Simulation summary

PET-MAD-S 1.6 (machine-learned potential) gives ZrSnCl₆ in R3̄ (+1.6% [0001] uniaxial strain, lateral dimensions fixed) (remark: without LO-TO splitting) a top optical phonon of 322 cm⁻¹. GGA-PBEsol gives Pt₄Ir in I4/m a bulk modulus of 307 GPa. vdW-DF2 gives LaZrCo2Si2 in P-3m1 (-3% biaxial strain in the (0001) plane) a density of states within about 0.2 eV of the Fermi level of 1.075 states/eV per atom, an energy relative to the unstrained cell of 18.23 meV/atom and a mean in-plane stress, positive in tension of -4.839 GPa. r²SCAN predicts that NbLi₃O₄ in I4/mmm (under an applied pressure of 6 GPa) has a lattice constant a of 4.071 Å, a lattice constant c of 8.184 Å, a density of 4.352 g/cm³, a mean distance to the nearest neighbour of 1.988 Å, a shortest distance from Nb to its first shell of neighbours of 1.906 Å and a longest distance from Nb to its first shell of neighbours of 2.035 Å. GGA-PBEsol predicts that γ′-Ni3Al in Pm-3m (+2.4% biaxial strain in the (110) plane) has a density of states within about 0.2 eV of the Fermi level of 0.922 states/eV per atom, a mean Fermi velocity of 2.334 10⁵ m/s, a spin polarisation near the Fermi level of -40.68 %, a largest spin moment on one atom of 0.261 μB, an energy relative to the unstrained cell of 15.32 meV/atom and a mean in-plane stress, positive in tension of 9.043 GPa. Measurements on unstrained Ni3Al (cubic Cu3Au type (L1_2), Pm-3m) find an ordered moment of 0.075 μB (for Ni, magnetisation). optPBE-vdW gives ordered In₀.₄Ga₀.₆Sb₀.₄As₀.₆ in Imm2 an energy of formation of -0.19 eV per atom. r²SCAN gives GaCaN in P4/nmm a density of states within about 0.2 eV of the Fermi level of 0.139 states/eV per atom, a shear modulus (Hill average) of 50.59 GPa, a Young's modulus (Hill average) of 126.4 GPa, an elastic constant C11 of 135.7 GPa, an elastic constant C12 of 54.87 GPa and an elastic constant C13 of 40.72 GPa. GFN1-xTB (tight binding) predicts that ordered AlP₀.₂₅As₀.₅Sb₀.₂₅ in Pmm2 (remark: without LO-TO splitting) has a top optical phonon of 413 cm⁻¹. PET-MAD-S 1.6 (machine-learned potential) predicts that Au₃AgCa₈ in P422 has a shear modulus (Hill average) of 15.21 GPa, a Young's modulus (Hill average) of 39.82 GPa, an elastic constant C11 of 62.87 GPa, an elastic constant C12 of 27.59 GPa, an elastic constant C13 of 20.16 GPa and an elastic constant C33 of 53.35 GPa. rVV10 gives In₂SrI₄ in C2/m (-2.4% (010) biaxial strain) a lowest optical phonon at the zone centre (negative if imaginary) of 26.28 cm⁻¹. r²SCAN gives ordered HgSe₀.₅Te₀.₅ in P3m1 a volume of 32.5 Å³ per atom. AM05 predicts that AlYO₃ in Imma (under uniaxial strain of -3% in the [100] direction) has a mean electronic relative permittivity of 4.263 and a long-wavelength refractive index (mean over directions) of 2.065. In experiments on unstrained AlYO3 (Pnma), the refractive index is 1.938 (at 589 nm). In experiments on unstrained AlYO3 (orthorhombic distorted perovskite (Pbnm), Pnma), the electronic permittivity is 3.7 (single crystal, along c, 300 K, spectroscopic ellipsometry). HSE predicts that BiSbO4 in I41/a has a density of 8.053 g/cm³, a mean distance to the nearest neighbour of 1.977 Å, a lattice constant a of 5.325 Å, a lattice constant c of 11.48 Å and a mean distance from the Bi site to its 8 nearest neighbours of 2.450 Å. SevenNet-0 (machine-learned potential) gives ordered Cs₀.₅K₀.₅GaPb in P4mm a shear modulus (Hill average) of 6.61 GPa, a Young's modulus (Hill average) of 17.57 GPa, an elastic constant C11 of 29.58 GPa, an elastic constant C12 of 16.39 GPa, an elastic constant C13 of 12.12 GPa and an elastic constant C33 of 19.35 GPa. GGA-PBEsol predicts that Al₂Ni₂Co₄NbTi₃ in Cm has a calculated band gap of 0.00 eV. r²SCAN gives ScGa4AlSb6 in P3m1 a hole mass (harmonic mean over directions) of 0.169 m_e. GGA-PBEsol predicts that TaZr₂N₃ in Immm has a lowest optical phonon at the zone centre (negative if imaginary) of 92.01 cm⁻¹. GGA-PBEsol gives FeB-type HfSi in Pnma an energy of formation of -0.90 eV per atom. In experiments on HfSi (Pnma), the formation enthalpy is -142 kJ/mol (298 K). r²SCAN gives AgPdZr₄ in Cmmm a density of states within about 0.2 eV of the Fermi level of 0.490 states/eV per atom. OFR2 predicts that CaCu2Sn2 in C2/m has a density of states within about 0.2 eV of the Fermi level of 0.367 states/eV per atom. r²SCAN gives ordered Ba₂Sn₀.₅Si₀.₅Se₄ in Pm (using the Ba₄SnSiS₈ cell parameters) a mean distance to the nearest neighbour of 2.600 Å and a mean distance from the Se site to its first shell of neighbours of 2.367 Å. GGA-PBEsol gives Ga₂CoRh₃ in P3̄m1 a density of states within about 0.2 eV of the Fermi level of 1.057 states/eV per atom, a spin polarisation near the Fermi level of -77.46 %, a shear modulus (Hill average) of 79.60 GPa, a Young's modulus (Hill average) of 213.4 GPa, an elastic constant C11 of 343.2 GPa and an elastic constant C12 of 177.9 GPa. mBEEF predicts that CN in Pnnm (-4.5% (010) biaxial strain) has an energy relative to the unstrained cell of 90.04 meV/atom and a mean in-plane stress, positive in tension of -54.03 GPa. mBJ predicts that HgCd3S2Se2 in Pmm2 has a mean electron mass of 0.18 electron masses.